Computed values

Q: What does PET-OMat-S (machine-learned potential) give for SnKScS4 [Imma] (remark: without LO-TO splitting)?
A: The ω_max(Γ) is 314 cm-1.

Q: What does DFT (r2SCAN) give for ZnFe2Se4 [C2/m] (remark: doubtful: the cell isn't fully relaxed; without LO-TO splitting)?
A: The ω_max(Γ) is 323 cm-1.

Q: What does AM05 give for Pb3BaLiB3N6 [R-3m]?
A: The average volume per atom is 15.2 Å^3/atom.

Task: estimate the MACE-MPA-0 (machine-learned potential) result for NiCoSi4 [Pmmn] ((100) biaxial strain, ε = -3%).
Answer: average volume per atom 12.7 Å^3/atom

Task: estimate the DFT (PBEsol) result for Hg2Ge2Sb3P [C2].
Answer: electronic density of states near the Fermi level (within about 0.2 eV) 0.054 states/eV per atom

Q: What does hybrid DFT (HSE06) give for D022 Ni3Cr (remark: doubtful)?
A: The average volume per atom is 11.8 Å^3/atom.

Task: estimate the DFT (r2SCAN) result for Hf6PtAl2 [P-62m] (+0.8% uniaxial strain along [1-100]).
Answer: unit-cell parameter a 7.944 angstrom, cell parameter along the c axis 3.329 angstrom, density 12.12 g/cm³, ⟨dNN⟩ 2.825 angstrom, distance from aluminum to the closest atom in its first coordination shell 2.927 angstrom and maximum distance from Al to its first-shell neighbors 2.948 angstrom
Measurements on unstrained Hf6PtAl2 (P-62m) find a = 7.905, c = 3.344 Å (polycrystal, X-ray powder diffraction).

Q: What does DFT (PBEsol) give for Rb2SI4 [I4/mmm]?
A: The average volume per atom is 44.2 Å^3/atom.

Q: What does DFT (r2SCAN) give for Ni8Pt2FeMn5 [P-1] ((001) biaxial strain, ε = -1%)?
A: The electronic density of states near the Fermi level (within about 0.4 eV) is 0.533 states/eV per atom, the spin polarization ratio near the Fermi energy is -39.09 % and the max. atomic spin moment ms is 3.775 μ_B.

Task: estimate the BLYP result for TaPtNi2 [P4/mmm].
Answer: enthalpy of formation -0.36 eV/atom

Task: estimate the DFT (PBEsol) result for MgPd6Ga [P4/mmm].
Answer: electronic density of states near the Fermi level (within about 0.2 eV) 0.965 states/eV per atom, VRH shear modulus G 45.42 GPa, polycrystalline Young's modulus (Hill) 125.0 GPa, C11 193.1 GPa, C12 156.0 GPa and C13 152.5 GPa

Q: What does DFT (PBEsol) give for Ni5Fe [P4/mmm] ((001) biaxial strain, ε = +1%)?
A: The electronic density of states near the Fermi level (within about 0.2 eV) is 1.277 states/eV per atom, the spin polarization ratio near the Fermi energy is -71.67 %, the max. atomic spin moment ms is 2.614 μ_B, the strain energy is 1.804 meV per atom and the mean in-plane normal stress in the tension-positive convention is 2.729 GPa.

Q: What does DFT (PBEsol) give for Ni8Co4Fe [C2/m] (pressurized to 8 GPa)?
A: The electronic density of states near the Fermi level (within about 0.4 eV) is 1.115 states/eV per atom, the spin polarization ratio near the Fermi energy is -59.06 % and the max. atomic spin moment ms is 2.589 μ_B.

Q: What does DFT (r2SCAN) give for Pd6SiSb [P4/mmm]?
A: The average volume per atom is 15.3 Å^3/atom.

Task: estimate the SCAN result for Ga5AlP2As4 [Pmm2].
Answer: enthalpy of formation -0.43 eV/atom

Task: estimate the EAM (force field) result for Ni10Pd4CoFe [C2/m] ([010] axis strained uniaxially by +1%).
Answer: average volume per atom 12.3 Å^3/atom

Task: estimate the PET-OMat-S+D3(BJ) (machine-learned potential) result for HfAg2TeO6 [Fm-3m].
Answer: VRH shear modulus G 80.39 GPa, polycrystalline Young's modulus (Hill) 209.8 GPa, C11 355.6 GPa, C12 90.93 GPa, C44 56.90 GPa and Poisson's ratio from the Hill-averaged bulk and shear moduli 0.305

Task: estimate the SCAN+rVV10 result for PbRuBa2S6 [P4/mmm].
Answer: electronic density of states near the Fermi level (within about 0.2 eV) 0.421 states/eV per atom, spin polarization ratio near the Fermi energy -53.20 % and max. atomic spin moment ms 1.975 μ_B

Task: estimate the r²SCAN+rVV10 result for B1 indium(III) arsenide.
Answer: electronic density of states near the Fermi level (within about 0.2 eV) 0.535 states/eV per atom and ⟨vF⟩ 8.069 10⁵ m/s

Task: estimate the DFT (PBEsol) result for CaCdMo2O8 [I-4].
Answer: lowest q = 0 optical phonon frequency ν_opt (minus sign if imaginary) 98.22 cm-1, orientationally averaged electronic relative permittivity εr,∞ 4.551, photon energy at which the absorption coefficient reaches 10 μm⁻¹ 3.674 eV, reflectance R at λ = 589 nm 18.48 %, refractive index at a wavelength of 589 nm 2.508 and imaginary refractive index (589 nm) 0.000

Task: estimate the HSE06+D3(BJ) result for C26H10F4S4 [P21/c] (pressurized to 1 GPa) (remark: without LO-TO splitting).
Answer: ω_max(Γ) 3271 cm-1

Q: What does vdW-DF give for Fe3N2 [I4/mmm] (↑↓↑↓ spin stacking of (110) planes) (remark: doubtful: it includes the strain energy of another functional's geometry)?
A: The ΔE relative to the FM-initialized calculation is 38.43 meV per Fe atom.

Q: What does WC give for AlFeMnW [F-43m]?
A: The enthalpy of formation is -0.25 eV/atom.

Q: What does hybrid DFT (HSE06) give for Cu3Au5 [P4/mmm]?
A: The lowest q = 0 optical phonon frequency ν_opt (minus sign if imaginary) is 33.85 cm-1.

Q: What does PET-OMat-S (machine-learned potential) give for ZnNi5 [Cmmm] (+3% uniaxial strain along [100])?
A: The strain energy is 4.191 meV per atom and the axial stress under uniaxial loading (tensile positive) is 4.181 GPa.

Task: estimate the hybrid DFT (HSE06) result for pyrite-type nickel difluoride.
Answer: magnetization M 0.67 μ_B/atom

Task: estimate the hybrid DFT (HSE06) result for CsNa2TaSe3O [Cm] (at 2 GPa).
Answer: theoretical lowest direct bandgap 3.567 eV and hole effective mass (harmonic mean over directions) 1.044 m₀

Task: estimate the DFT (r2SCAN) result for Zn2RbBr5 [C2] (at the lattice parameters of RbZn2I5).
Answer: theoretical electronic band gap 4.04 eV

Task: estimate the DFT (r2SCAN) result for RbCs2AsF6 [Fm-3m].
Answer: Poisson's ratio from the Hill-averaged bulk and shear moduli 0.330, aggregate compressional wave velocity VP 3.542 km/s, transverse elastic wave velocity in the polycrystal 1.784 km/s and Debye temperature from elastic constants 216.2 K

Task: estimate the DFT (PBEsol) result for Ga2Ti [Cmmm] ([010] axis strained uniaxially by -1.2%).
Answer: electronic density of states near the Fermi level (within about 0.2 eV) 0.386 states/eV per atom, strain energy 1.409 meV per atom and axial stress under uniaxial loading (tensile positive) -2.074 GPa

Q: What does PET-MAD-S 1.6 (machine-learned potential) give for Cu3Li [Pm-3m]?
A: The aggregate compressional wave velocity VP is 4.600 km/s, the transverse elastic wave velocity in the polycrystal is 2.315 km/s and the Debye temperature from elastic constants is 341.9 K.

Q: What does DFT (r2SCAN) give for BiCu3 [I4/mmm] (at the lattice parameters of Ni3Bi)?
A: The ⟨dNN⟩ is 2.666 angstrom and the mean Cu-site bond distance (CN = 12) is 2.676 angstrom.